r²SCAN+rVV10 gives ZnBeO$_2$ in I$\bar{4}$2d an enthalpy of formation of -2.3 eV per atom.
r²SCAN+U+rVV10 gives LuCuO3 in Pnma a theoretical density of 8.88 g cm⁻³ and an energy relative to the most stable decomposition products of 70 meV per atom.
r²SCAN+rVV10 gives a (12$\bar{3}$2)-oriented surface of Sr$_3$ZnPtO$_6$ in R$\bar{3}$c a surface energy per unit area of 1.4 J m⁻².
DFT (r2SCAN) predicts that Ac3Pt7Cu2 in R-3m has a total magnetic moment per atom of 0.0 μ_B/atom.
hybrid DFT (HSE06) gives indium metaphosphate in Cc a V/N of 14 Å^3/atom. Experiment gives InP3O9 (Cc) a volume of 13.12 Å³/atom (diffraction).
DFT (r2SCAN) gives a (0001)-oriented surface of V$_2$PtC in P6$_3$/mmc a surface energy per unit area of 2.3 J m⁻².
hybrid DFT (HSE06) gives GaAl2N3 in Cm a V/N of 11 Å^3/atom.
r²SCAN, from the optical spectrum predicts that Y$_3$IrO in Cmcm has a Drude plasma frequency of 2.37 eV.
hybrid DFT (HSE06) predicts that CuInSiTe$_4$ in I$\bar{4}$ has a theoretical band gap E$_g$ of 1.9 eV.
Boltzmann equation in r²SCAN+rVV10, with Li's mass set to 63.5 gives LiCuGa$_2$Te$_4$ in I$\bar{4}$ (temperature: 300, mass of: Li, mass: 63.5) a r2SCAN Boltzmann-transport lattice thermal conductivity κ$_{lat}$ at 300 K, averaged over x, y and z, with the mass of one element artificially changed of 5.43 W m-1 K-1, a lattice thermal conductivity along the most conductive direction at 300 K (BTE, r2SCAN, atomic mass of one element changed) of 5.57 W m-1 K-1, a r2SCAN BTE phonon thermal conductivity κ$_{ph}$ in the direction of poorest heat conduction at 300 K, with one element assigned a different mass of 5.37 W m-1 K-1, a ratio of maximum to minimum directional lattice thermal conductivity at 300 K from the Boltzmann transport equation with r2SCAN and an altered atomic mass for one element of 1.04, an isotopically pure average lattice thermal conductivity at 300 K (r2SCAN, BTE, one element's mass changed) of 5.55 W m-1 K-1 and a r²SCAN BTE mode-averaged phonon linewidth normalized by frequency at 300 K with mass substitution on one element of 1.40 %.
DFT (r2SCAN) gives a (0 1 1)-oriented surface of La$_3$HgO in Imma a workfunction of 3.1 eV.
DFT (r2SCAN) predicts that lead sesquioxide in P2$_1$/c has a lattice contribution to the thermal conductivity along a at 300 K (Boltzmann transport, r2SCAN functional) of 1.79 W m-1 K-1, a lattice thermal conductivity along the b axis at 300 K (BTE, r2SCAN) of 2.14 W m-1 K-1, a lattice contribution to the c-axis thermal conductivity at 300 K from Boltzmann transport theory at the r2SCAN level of 2.06 W m-1 K-1, a phonon MFP at 50% of cumulative κ$_L$ at 300 K from the Boltzmann transport equation with r2SCAN of 17.4 nm, an isotopically pure average lattice thermal conductivity at 300 K (r2SCAN, BTE) of 1.99 W m-1 K-1 and a four-phonon contribution to the total scattering rate of heat-carrying phonons at 300 K (BTE, r2SCAN) of 8.5 %.
r²SCAN's bands fitted to HSE06's (with spin-orbit coupling) gives ZnInPS in R3m an energy gap E$_g$ of the band structure used, at the HSE06+SOC level of 1.65 eV.
r²SCAN+rVV10 predicts that PaP2 in P4/nmm has a theoretical density of 8.36 g cm⁻³, an energy relative to the most stable decomposition products of -108 meV per atom, a cohesive energy (E$_{coh}$) of 5.82 eV per atom and an electronic density of states at the Fermi level N(E$_F$) of 0.54 per eV per atom.
the Boltzmann equation for a metal (on r²SCAN's electron-phonon coupling, with PBEsol's spin-orbit correction) predicts that Hf2CBi in P63/mmc has an electron mean free path λ at 300 K (r2SCAN, with any SOC correction) of 6.0 nm, an intrinsic (phonon-limited) resistivity ρ at 300 K of 22.42 μΩ·cm, a 300 K resistivity of 8-nm-wide square nanowires from r2SCAN, corrected for spin-orbit interaction where applicable of 25.3 μΩ·cm, a Drude momentum relaxation time of electrons at 300 K in r2SCAN, with any spin-orbit coupling correction included of 7.8 fs, a ratio of worst-direction to best-direction resistivity in r2SCAN, after any SOC correction of 3.82 and a phonon-limited resistivity at 300 K along the most conductive direction (r2SCAN, with any spin-orbit correction) of 16.91 μΩ·cm.
r²SCAN+rVV10 gives Cd$_4$BeTe$_5$ in I$\bar{4}$ an enthalpy of formation of -0.5 eV per atom.
hybrid DFT (HSE06) predicts that zinc-blende magnesium selenide in F$\bar{4}$3m has an enthalpy of formation of -1.4 eV per atom. As measured, MgSe (phase not stated) has a formation enthalpy of -272.9 kJ/mol.
DFT (r2SCAN) gives Fe$_2$Co$_3$Al in P$\bar{3}$m1 a B$_0$ of 207 GPa.
r²SCAN+U predicts that CoSO4 in Cmcm has a B$_0$ of 82 GPa.
DFT (r2SCAN) gives PaZr in Pmmn a G of 45 GPa and an elastic modulus of 117 GPa.
hybrid DFT (HSE06) predicts that Ca$_2$BiMnO$_6$ in Cmc2$_1$ has a theoretical band gap E$_g$ of 3.0 eV.
hybrid DFT (HSE06) gives thallium gallium telluride in I4/mcm a theoretical E$_g$^dir of 0.90 eV.
r²SCAN+rVV10 gives a (1 1 0)-oriented surface of spinel AgIn$_5$S$_8$ a surface energy per unit area of 0.7 J m⁻².
DFT (r2SCAN) predicts that the (001) surface of RbZnPO4 in P21 has a surface energy per unit area of 0.6 J m⁻².